- MoTe2, Sb substituting for Te in a sheet, 1 in 24: GGA-PBEsol lattice constant a 3.480 Å, height between the outermost atoms 3.785 Å, mean distance from the doped site to its 3 nearest neighbours 2.766 Å, change in area per atom -0.693 %
- monoclinic Nb₂TiVO₈ (Cm, #8): rev-vdW-DF2 net moment 0.19 μB/atom
- trigonal Cd₂AsI (P3m1, #156), two-dimensional (2D) nanosheet, 3L: PBE+D3(BJ) cleavage energy 0.30 J/m2
- trigonal InScAlN₃ (P3m1, #156), Zn_Al defect, substituted fraction x = 1/4: r²SCAN net spin moment of the cell 0.999 μB, largest spin moment on one atom 0.141 μB
- trigonal ordered Ga₀.₅Al₀.₅N (P3m1, #156): r2SCAN+D3(BJ) mean electronic relative permittivity 4.733, long-wavelength refractive index (mean over directions) 2.175, birefringence (extraordinary less ordinary index) 0.034; vs lab value: Ga0.5Al0.5N (alloy, P63mc): electronic permittivity 4.4 (film, in the basal plane, infrared ellipsometry)
- orthorhombic In₄Ga₂PNAs₄ (C222, #21): GGA-PBE energy of mixing from In2GaPAs2 and In2GaNAs2 in the I-4m2 structure -4.701 meV/atom
- hexagonal zirconium trichloride (ZrCl₃) (P6₃/mcm, #193), vanadium substitutional on Zr, substituted fraction x = 1/6: vdW-DF density of states within about 0.4 eV of the Fermi level 0.164 states/eV per atom, spin polarisation near the Fermi level 19.48 %, net spin moment of the cell 2.589 μB, largest spin moment on one atom 2.288 μB
- tetragonal PtAl(1 1 0) surface (P4/mmm, #123), 9.1 Å thin film: GGA-PBE work function 4.79 eV